At the hybrid DFT (HSE06) level, orthorhombic CdZn2STe2 (#44) shows a computed lowest direct band-gap energy E_dir of 1.593 eV.

At the r2SCAN+rVV10 level, trigonal RbNaPb2As2 (#156) shows a computed lowest direct band-gap energy E_dir of 0.681 eV.

At the BLYP level, rhombohedral calcium stannate (CaSnO3) (#148) shows a computed lowest direct band-gap energy E_dir of 3.537 eV.

At the hybrid DFT (HSE06) level, the monoclinic BaYCuSe3 (0 1 0) surface (#11) (4.1 Å slab) shows a computed lowest direct band-gap energy E_dir of 2.933 eV.

At the HSEsol+SOC level, a (10-11)-oriented film of ZrGe2O6 (approximately 12 Å thick, indexed in the ordered unit cell, with S on the outermost O sites) shows a computed lowest direct band-gap energy E_dir of 3.832 eV.

At the MS0 level, the (100) surface of LaAgO (P4/nmm) (6.0 Å film) shows a computed lowest direct band-gap energy E_dir of 0.274 eV.

At the HSE03+SOC level, the hexagonal CaCuSb (11-20) surface (#194) (6.6 Å slab) shows a computed lowest direct band-gap energy E_dir of 0.959 eV.

At the HSE12s level, rhombohedral CoI3 (#148) shows a computed lowest direct band-gap energy E_dir of 1.924 eV.

According to DFT-LDA, the hexagonal potassium bismuthide (0001) surface (#194) (21.7 Å slab) has a computed lowest direct band-gap energy E_dir of 0.198 eV.

According to r2SCAN+D3(BJ), monoclinic Mo3Re2S7Te3 (#8) (remark: doubtful: the gap is so narrow that the bands may be crossed or inverted) has a computed lowest direct band-gap energy E_dir of 0.552 eV.

At the HSE12s level, the monoclinic Rb2HOCl (0 1 0) surface (#11) (4.4 Å slab) shows a computed lowest direct band-gap energy E_dir of 4.744 eV.

At the hybrid DFT (HSE06) level, the orthorhombic Si2GeSn (0 1 0) surface (#42) (film thickness: 9.7 Å, termination: H) shows a computed lowest direct band-gap energy E_dir of 1.494 eV.

According to N12-SX, HfZr2S6 (R-3) has a computed lowest direct band-gap energy E_dir of 2.407 eV.

According to DFT-LDA, a two-dimensional crystal of orthorhombic WSSe (#58) (3-layer stack) has a computed lowest direct band-gap energy E_dir of 1.476 eV. Measurements on WSSe (alloy, P63/mmc) find an optical gap of 1.77 eV (1 layer, micro-photoluminescence peak).

According to DFT (PBEsol), the orthorhombic YTaN2O (0 0 1) surface (#62) (11.0 Å slab) has a computed lowest direct band-gap energy E_dir of 1.942 eV. As measured, bulk YTaN2O (alloy, Pnma) has a band gap of 2.1 eV (diffuse reflectance).

According to hybrid DFT (HSE06), the trigonal CdZn2S2Te (11-20) surface (#156) (6.1 Å slab) has a computed lowest direct band-gap energy E_dir of 2.610 eV.